Task: estimate the r2SCAN+rVV10 result for Sn incorporated on the Fe sublattice (SnFe) in L21 Co₂FeAl (1 in every 8 substituted).
Answer: substitution energy 1.4 eV

Task: estimate the optB88-vdW result for SiP (space group P3̄m1, No. 164).
Answer: calculated largest Eg near the Fermi energy 0.477 eV and calculated E_gap (HOMO-LUMO) 0.477 eV
In the lab, SiP (Cmc21) shows a band gap of 1.71 eV.

Q: What does HSE06 give for the (0 1 0) surface plane of LuHOSe (space group P2₁/m, No. 11) (7.8-Å-thick slab)?
A: The calculated electronic band gap is 3.6 eV.

Q: What does SevenNet-l3i5 (machine-learned potential) give for Ag4Cd2SnPbTe8 (space group Amm2)?
A: The compression modulus is 32 GPa.

Q: What does HSE06 give for the (101̄0) surface plane of In₄PAs₃ (space group R3̄m, No. 166) (3.4-Å-thick slab)?
A: The vacuum work function is 4.5 eV.

Task: estimate the BEEF-vdW result for the (112̄0) surface plane of SrIn₂N₂ (space group P6₃/mmc, No. 194) (5.2-Å-thick slab).
Answer: calculated electronic band gap 0.0 eV

Task: estimate the HSE06 result for Y6In2CO (space group Fm-3m).
Answer: density of states N(E) averaged over approximately EF ± 0.4 eV 0.363 states/eV per atom

Task: estimate the GAM result for Sn substituting for In in ZrPdIn2 (space group P4/mmm) (1 in 16).
Answer: density of states N(E) averaged over approximately EF ± 0.4 eV 0.453 states/eV per atom

Q: What does r2SCAN give for the (1 0 0) surface plane of Cu₈Si (space group I4/mmm, No. 139) (15.0-Å-thick slab)?
A: The density of states N(E) averaged over approximately EF ± 0.2 eV is 0.289 states/eV per atom.

Task: estimate the r2SCAN+rVV10 result for Fe₂CoGe (space group F4̄3m, No. 216).
Answer: density of states N(E) averaged over approximately EF ± 0.4 eV 0.608 states/eV per atom, DOS spin polarization near EF -30.80 % and maximum local spin moment 2.845 Bohr magnetons

Q: What does HSE06 give for the (1 0 0) surface plane of NbMoGe₄ (space group C2/m, No. 12) (12.5-Å-thick slab)?
A: The density of states N(E) averaged over approximately EF ± 0.2 eV is 0.414 states/eV per atom.

Task: estimate the PBEsol result for the (112̄0) surface plane of Co₂AgAl (space group P3m1, No. 156) (8.1-Å-thick slab).
Answer: vacuum work function 4.3 eV

Q: What does HISS give for a sheet of W2S3Te (space group C2/m) (4 layers)?
A: The calculated Eg^dir is 1.969 eV and the mh* (harmonic average over directions) is 0.614 mₑ.

Task: estimate the PBEsol result for S substituting for As (next to 2 Cu and 2 Ge) in CuGe2As3 (space group Cm) (1 in 15).
Answer: substitution energy -0.3 eV

Task: estimate the r2SCAN result for the (1 0 0) surface plane of Ti₂Ru (space group I4/mmm, No. 139) (4.6-Å-thick slab).
Answer: vacuum work function 3.7 eV

Q: What does optPBE-vdW give for Ti incorporated on the Zr sublattice (TiZr) in MgZrAu₆ (space group C2/m, No. 12) (1 in every 4 substituted)?
A: The substitution energy is 0.7 eV.

Task: estimate the r2SCAN result for a neutral Ir-on-Al antisite (IrAl) in Mg₂IrAl₃ (space group P6₃/mmc, No. 194) (36-site supercell, all Δμ = 0 relative to the elemental phases).
Answer: E_f -0.9 eV

Task: estimate the PBEsol+SOC result for B incorporated on the C sublattice (BC) in MnC₄N₆ (space group P4₂/mnm, No. 136) (12.5% B doping) (remark: not the ground state).
Answer: total spin moment per cell 8.997 Bohr magnetons, maximum local spin moment 4.420 Bohr magnetons and magnitude of the largest atomic orbital magnetic moment 0.027 Bohr magnetons

Task: estimate the sX-LDA result for CsHgFCl₂ (space group P2₁/m, No. 11).
Answer: calculated Eg^dir 3.679 eV

Q: What does HSE06 give for RbLiSnF6 (space group P312)?
A: The calculated Eg^dir is 8.045 eV.

Q: What does r2SCAN give for the (1 0 1) surface plane of Fe₈Si (space group I4/mmm, No. 139) (6.2-Å-thick slab) (remark: doubtful: this method may have relaxed the cell to another structure than the given one)?
A: The vacuum work function is 4.1 eV.

Q: What does HSE06 give for RhTaO4 (space group P2/c)?
A: The calculated largest Eg near the Fermi energy is 2.294 eV and the calculated E_gap (HOMO-LUMO) is 2.294 eV.

Task: estimate the r2SCAN result for Mo incorporated on the Zn sublattice (MoZn) in Cu₂ZnSnS₄ (space group I4̄2m, No. 121) (1 in every 5 substituted).
Answer: unit cell dimension a 5.456 Å, lattice parameter c 10.76 Å, mean distance between the dopant and its 4 nearest neighbours 2.303 Å and volume change per atom 1.042 %

Task: estimate the r2SCAN result for La₆CoTe₂ (space group P31m, No. 157).
Answer: density of states N(E) averaged over approximately EF ± 0.4 eV 1.038 states/eV per atom